Simulation summary

According to HSE06 hybrid DFT, the (110) surface of Y3CuO6 (P-1) (5.8 Å film) has a theoretical smallest direct gap of 2.580 eV.
At the DFT-LDA level, the ZnMoO₄ (001) surface (P2/c) (7.3 Å film) shows a theoretical smallest direct gap of 2.389 eV. As measured, ZnMoO4 (P2/c) has an optical gap of 3.17 eV (at an unstated temperature, by optical absorption, on a powder of microcrystals).